* RhNbO₄ [P2₁]: DFT (r2SCAN) enthalpy of formation -2.1 eV/atom
* LaAuGe [P6̄m2], no spin: DFT (r2SCAN) volume 24 Å3/atom [measured: LaAuGe (P63mc): volume = 23.45 Å³/atom (diffraction)]
* TiTaOs₂ [Cmmm]: DFT-PBE mass per unit volume 16.31 g/cm³, ΔE vs. competing phases -4 meV atom⁻¹, total density of states (TDOS) at E_F 0.44 per eV per atom
* TiCu₄Be [P6̄m2]: DFT (r2SCAN) volume 12 Å3/atom
* Li₂MnSiO₄ [Cc]: r²SCAN+U maximum on-site magnetic moment 4.00 μ_B, J_s 0.00 T, energy of the lowest non-ferromagnetic order relative to the ferromagnetic state -36 meV per magnetic atom
* ZrZn [R3̄m]: DFT (r2SCAN) mass per unit volume 7.16 g/cm³, ΔE vs. competing phases 24 meV atom⁻¹, cohesive energy 3.88 eV/atom, total density of states (TDOS) at E_F 0.62 per eV per atom
* Ag₃Ni₂F₇ [Amm2]: r²SCAN+U energy of the lowest non-ferromagnetic order relative to the ferromagnetic state -6 meV per magnetic atom
* 2H-CuScO₂ [P6₃/mmc]: hybrid DFT (HSE06) computed electronic band gap 3.7 eV [measured: CuScO2 (phase not stated): optical gap = 3.3 eV]
* Li3TeF [Pm-3m]: DFT (r2SCAN) net magnetic moment μ 0.0 μB/atom
* U2ONS2 [P-4m2], compare: mixture: PBEsol against the same mixture formation energy with respect to competing phases (PBEsol) 10 meV atom⁻¹
* Ti₃NbSn₂B₄ [P6̄m2]: DFT-PBE mass per unit volume 6.53 g/cm³, ΔE vs. competing phases 28 meV atom⁻¹, cohesive energy 6.14 eV/atom, total density of states (TDOS) at E_F 0.45 per eV per atom
* KLiCoO₂ [P2₁/c]: DFT (r2SCAN) net magnetic moment μ 0.0 μB/atom
* Li3GaP2 [Ibam]: DFT-PBE net magnetic moment μ 0.0 μB/atom
* AgHgPd₂Te₂ [P4mm]: r²SCAN+rVV10 net magnetic moment μ 0.0 μB/atom
* InZrF₆ [Fm3̄m]: DFT (r2SCAN) enthalpy of formation -3.3 eV/atom
* PbS [R3m]: DFT (r2SCAN) mass per unit volume 3.43 g/cm³, ΔE vs. competing phases 151 meV atom⁻¹, cohesive energy 3.40 eV/atom [measured: PbS (Fm-3m): cohesive energy = 574.2 kJ/mol, or 2.976 eV per atom (standard enthalpy of atomisation at 298 K); PbS (cubic, Fm-3m): density = 7.6 g/cm³ (298 K)]